compound  space group  case  measured  theory  remark  result
NbNi2Si  Fm-3m, No. 225  -  -  r²SCAN  -  formation energy -0.4 eV/atom
NaScSSe  R3m, No. 160  -  -  PBE0  -  calculated smallest direct gap 3.972 eV
AuPd2SnBi  P3m1, No. 156  -  -  WC  -  mean atomic volume 22 Å³/atom
Fe2Co  P-3m1  -2.4% biaxial strain in the (0001) plane  -  WC  -  orbital magnetic moment of the most magnetic element 0.061 μB
Sr2IrO4  P2/m  -  Sr2IrO4 (I41/acd): ordered moment 0.3 μB (for Ir)  GGA-PBEsol  -  mean density of states in a window of roughly ±0.2 eV centred on EF 0.498 states/eV per atom; spin polarization P close to the Fermi level -72.69 %; isotropic shear modulus μ (Hill approximation) 43.94 GPa; VRH-averaged elastic modulus E 112.8 GPa; largest local magnetic moment (spin contribution) 0.440 μB; Hill-averaged Poisson ratio 0.284
Sc6AlN7  I4/mmm, No. 139  -  -  PET-OMat-S (machine-learned potential)  -  isotropic shear modulus μ (Hill approximation) 152.2 GPa; VRH-averaged elastic modulus E 362.9 GPa; elastic constant C11 406.1 GPa; elastic constant C12 67.02 GPa; elastic constant C13 111.2 GPa; elastic constant C33 377.0 GPa
BaInCuS3  Cmcm, No. 63  -  -  WC  -  electron effective mass m* 0.18 m_e
Ti2W2SSe7  P3m1, No. 156  -  -  rev-vdW-DF2  -  calculated band gap 0.0 eV
Ba4Sn2SO7  C2/m, No. 12  -  -  HSE  -  mean atomic volume 18 Å³/atom
Cd2Zr3O8  C2/m  +1% biaxial strain in the (010) plane  -  GGA-PBEsol  doubtful  directional harmonic mean hole mass ⟨1/mh*⟩⁻¹ 1.584 m_e
IrIn2BiO8  Cmmm, No. 65  (001) in-plane biaxial strain of +0.8%  -  r²SCAN  -  magnetization M 0.2 Bohr magnetons per atom
CuCr5Se8  F-43m  +2.4% biaxial strain in the (001) plane  -  r²SCAN  -  density 5.452 g/cm³; average nearest-neighbor distance 2.457 angstrom; smallest first-neighbour distance of chromium 2.452 angstrom; longest Cr bond length in the first coordination shell 2.573 angstrom; out-of-plane strain normal to (001) -3.722 %
Ta5VRhNi  Pmm2, No. 25  -  -  HISS  -  mean density of states in a window of roughly ±0.2 eV centred on EF 0.513 states/eV per atom
NiAgGa4  P4/mmm, No. 123  -3% axial strain in the [001] direction  -  GGA-PBEsol  -  mean density of states in a window of roughly ±0.2 eV centred on EF 0.332 states/eV per atom; stress along the uniaxial loading direction (positive for tension) -1.507 GPa
Li4YSc3Te8  C2/m  -  -  MS1  -  electron effective mass m* 0.42 m_e
Tl2MnF4  I4/mmm, No. 139  -  -  N12  -  directional harmonic mean hole mass ⟨1/mh*⟩⁻¹ 1.359 m_e; largest local magnetic moment (spin contribution) 4.509 μB
BaNiO3  P63mc  -  -  DSH  -  calculated band gap 4.0 eV
Pd4AuCuSn4  Pm, No. 6  +1.2% axial strain in the [010] direction  -  r²SCAN  -  longest Pd bond length in the first coordination shell 3.065 angstrom; strain averaged over the two transverse directions -0.412 %
Nb3CrAl2C2  P3m1, No. 156  -  -  r²SCAN  -  bulk modulus B0 186 GPa
TaW6Al  R-3m, No. 166  -  -  GGA-PBEsol  -  mean atomic volume 16 Å³/atom
pyrite-type PbO2  Pa-3  +0.5% biaxial strain in the (001) plane  unstrained PbO2 (P42/mnm): volume 13.88 Å³/atom (diffraction)  MACE-MPA-0 (machine-learned potential)  -  mean atomic volume 14 Å³/atom
Cr3Ir13  Amm2, No. 38  -  -  GGA-PBEsol  doubtful  lattice parameter a 7.575 angstrom; b-axis lattice constant 7.565 angstrom; cell length c 7.591 angstrom; density 20.27 g/cm³; average nearest-neighbor distance 2.625 angstrom
Zr3Ir2Cu  Cmmm, No. 65  -  -  LAK  -  mean density of states in a window of roughly ±0.2 eV centred on EF 0.530 states/eV per atom
C18H8N4O2  P21/c  at 4 GPa  C18H8N4O2 (P21/c): a = 3.893 Å (single crystal, 296 K, single-crystal X-ray diffraction, on the paper's own axes)  r²SCAN+D3(BJ)  -  lattice parameter a 3.440 angstrom; b-axis lattice constant 8.836 angstrom; cell length c 17.56 angstrom; density 1.950 g/cm³; average nearest-neighbor distance 1.188 angstrom; smallest first-neighbour distance of hydrogen 1.077 angstrom
Ge2As2Te5  P-3m1  -  -  B3LYP  -  calculated smallest direct gap 1.115 eV
NaCa3Ta2O9  P-3m1, No. 164  -  -  GGA-PBEsol  -  formation energy -2.6 eV/atom
Hf4TiPt3  Cmmm, No. 65  -  -  r²SCAN  -  density 15.21 g/cm³; average nearest-neighbor distance 2.776 angstrom; lattice parameter a 6.530 angstrom; b-axis lattice constant 9.597 angstrom; cell length c 4.692 angstrom; average distance from the Hf site to its 12 nearest neighbors 3.025 angstrom
W2Pb2S5Se3  P3m1  -  -  MGGAC  -  calculated band gap 0.0 eV
GeCO4  I-4, No. 82  -  -  vdW-DF2  -  elastic constant C33 101.4 GPa; elastic constant C44 50.12 GPa; Hill-averaged Poisson ratio 0.254; longitudinal wave velocity of the polycrystalline aggregate 5.583 km s⁻¹; transverse acoustic velocity vT in polycrystalline form 3.207 km s⁻¹; Debye temperature (elastic) 466.8 K
EuCo4P3  P4/mmm, No. 123  (001) in-plane biaxial strain of +1%  -  r²SCAN  -  mean atomic volume 14 Å³/atom
ScRuZn5  P4/mmm, No. 123  (001) in-plane biaxial strain of +2.4%  -  r²SCAN  -  lattice parameter a 4.443 angstrom; cell length c 5.961 angstrom; density 6.673 g/cm³; average nearest-neighbor distance 2.601 angstrom; smallest first-neighbour distance of scandium 2.814 angstrom; out-of-plane strain normal to (001) -3.407 %
C18H14N2O2Te2  P21/c, No. 14  -  -  DFT-LDA  doubtful  directional harmonic mean hole mass ⟨1/mh*⟩⁻¹ 2.869 m_e